Simulation summary

AlCd3ScO6 (space group R3m), pressure: 16 GPa by HSE06 -> volume 12 Å³/atom
CoNi2Cu (space group P4/mmm) by EAM (force field) -> volume 11 Å³/atom
GaAl2N3 (space group P3m1) by PBEsol -> volume 11 Å³/atom
AlB2N3 (space group I-4m2) by r²SCAN -> volume 7 Å³/atom
scandium disilicide (space group Cmcm) by r2SCAN+SOC -> volume 17 Å³/atom; vs measured: ScSi2 (P6/mmm): volume 14.97 Å³/atom (diffraction)
AuNbTiMn (space group P4mm) by PBEsol -> volume 16 Å³/atom
Cd2Cu2KCsS4 (space group Cmm2) by BEEF-vdW -> volume 28 Å³/atom
RhV6Si (space group Pm-3) by vdW-DF3-opt1 -> volume 13 Å³/atom
γ-nickel orthosilicate by PET-OMat-S (machine-learned potential) -> volume 10 Å³/atom; vs measured: volume 9.30 Å³/atom (296 K, diffraction)
spinel V2MnO4 by r²SCAN (remark: not the ground state) -> volume 11 Å³/atom; vs measured: volume 11.04 Å³/atom (diffraction)
Mo5V3 (space group P4/mmm), pressure: 8 GPa by PBEsol -> volume 14 Å³/atom
SrLaZnIn (space group F-43m) by MACE-MPA-0 (machine-learned potential) -> volume 30 Å³/atom
Sb3GaN2As2 (space group Cmm2) by N12 -> volume 21 Å³/atom
CuLiF2 (space group R-3m) by mBEEF -> volume 11 Å³/atom
AlW4 (space group I4/m) by r²SCAN -> volume 16 Å³/atom
GaCl (space group Cmcm), +1.6% uniaxial strain along [001] by LDA (remark: doubtful: it relaxed to a cell whose proportions differ from the given one's by over 8%) -> volume 24 Å³/atom
ZnAl2GeO6 (space group R3) by HSE06 -> volume 9 Å³/atom
Pd2W (space group Immm) by EAM (force field) -> volume 16 Å³/atom
ZrAl (space group P4/nmm) by EAM (force field) (remark: doubtful: it relaxed to a cell whose proportions differ from the given one's by over 8%) -> volume 21 Å³/atom
molybdenum diarsenide (space group C2/m), under biaxial strain of +0.8% in the (001) plane by r²SCAN -> volume 17 Å³/atom; vs measured: unstrained MoAs2 (C2): volume 16.77 Å³/atom (diffraction)
LiRuF6 (space group P312) by LDA -> volume 11 Å³/atom
Zn3LiPd2Y6 (space group I4mm) by HSE06 -> volume 23 Å³/atom
InScLaN3 (space group Imm2) by r2SCAN+rVV10 -> volume 15 Å³/atom
Zn4HfY (space group P4/mmm) by PBEsol -> volume 17 Å³/atom